Calculations on TaSn3SSe7 (space group Pm) with r²SCAN+D3(BJ) yield a mean atomic volume of 25.5 Å^3/atom. With r2SCAN, we obtain for orthorhombic Al2AuCaPd (space group Fmm2, orthorhombic) a mean atomic volume of 19.6 Å^3/atom. When Al2Se4Zn (I-4) is measured, the volume is 23.58 Å³/atom (diffraction). With PET-MAD-S 1.6 (machine-learned potential), we obtain for tetragonal Al2Se4Zn (space group I-42m, tetragonal) a mean atomic volume of 24.0 Å^3/atom. With SevenNet-l3i5 (machine-learned potential), we obtain for rhombohedral HLuO (space group R-3m, rhombohedral) a mean atomic volume of 11.7 Å^3/atom.